[MACE-MPA-0+D3(BJ) (machine-learned potential)] BiSbIn2O6 (No. 146): volume = 14.7 Å³/atom
[PBEsol] CuPtSn8 (C222): volume = 23.4 Å³/atom
[PBEsol] TaNbRh2In (No. 63): volume = 16.6 Å³/atom
[PBEsol] InGa5Sb6 (No. 156), -3% biaxial strain in the (10-10) plane: volume = 28.4 Å³/atom
[SevenNet-l3i5 (machine-learned potential)] antiperovskite Ti3AlC, +0.75% uniaxial strain along [110]: volume = 14.7 Å³/atom
[OFR2] Pd2CuZn (No. 99): volume = 13.4 Å³/atom
[SCAN+rVV10] Na2TeO4 (I4/mmm) (remark: doubtful: the cell isn't fully relaxed): volume = 12.7 Å³/atom [experiment: Na2TeO4 (Pbcn): volume 13.22 Å³/atom (diffraction)]
[rVV10] In3GaSe2S2 (R3m), -1.5% uniaxial strain along [11-20]: volume = 27.4 Å³/atom
[MS1] SrNiSn2Si (No. 107): volume = 21.9 Å³/atom
[PBEsol] ZnTiO3 (No. 2), +1% biaxial strain in the (001) plane: volume = 14.2 Å³/atom
[OFR2] Ta5Pd2 (No. 139), +1.6% biaxial strain in the (001) plane: volume = 17.1 Å³/atom
[PET-OMat-S (machine-learned potential)] YAu2Al (No. 225): volume = 19.8 Å³/atom
[r²SCAN] MgRhCuZn (Pmmm): volume = 13.7 Å³/atom
[r²SCAN] Li2BaSbP (No. 107): volume = 23.5 Å³/atom
[BEEF-vdW] SrCaN2H (P-1): volume = 16.9 Å³/atom
[HSE06+D3(BJ)] Na2IrNi (No. 160): volume = 17.2 Å³/atom
[PBEsol] GaAl3Sb4 (No. 160): volume = 29.0 Å³/atom
[SG4] Zr2InSn (No. 123): volume = 21.5 Å³/atom
[GFN1-xTB (tight binding)] B3N2As (P3m1), at 2 GPa: volume = 8.3 Å³/atom
[rev-vdW-DF2] HfTaSi (No. 129): volume = 17.8 Å³/atom
[HSE06] Ti6N (P-31m): volume = 15.2 Å³/atom
[HSE06] AlB6N4P3 (No. 160), +1.5% biaxial strain in the (0001) plane: volume = 9.2 Å³/atom
[r²SCAN] Zr2TaNbGe2 (No. 71): volume = 18.6 Å³/atom
[OFR2] hexagonal perovskite BaNiO3, -3% uniaxial strain along [0001]: volume = 12.7 Å³/atom [experiment: unstrained BaNiO3 (P63/mmc): volume 13.20 Å³/atom (diffraction)]
[PBEsol] HfSH2 (No. 160): volume = 10.7 Å³/atom
[r²SCAN] fergusonite LuTaO4 (No. 15), -1.6% biaxial strain in the (001) plane: volume = 11.6 Å³/atom [experiment: unstrained LuTaO4 (P2/c): volume 11.92 Å³/atom (diffraction)]
[MS1] Ge2SnTe4 (No. 12): volume = 29.6 Å³/atom
[r²SCAN] CaLiSn (No. 139): volume = 26.0 Å³/atom
[PBEsol] ThOsH6 (No. 166): volume = 8.3 Å³/atom
[r²SCAN] YScAl2N4 (P2/m), +3.6% biaxial strain in the (001) plane: volume = 11.3 Å³/atom
[GAM] NaGaH4 (No. 63): volume = 14.2 Å³/atom [experiment: volume 13.32 Å³/atom (diffraction)]
[PET-OMat-S+D3(BJ) (machine-learned potential)] RbLi5Bi2 (No. 156): volume = 25.5 Å³/atom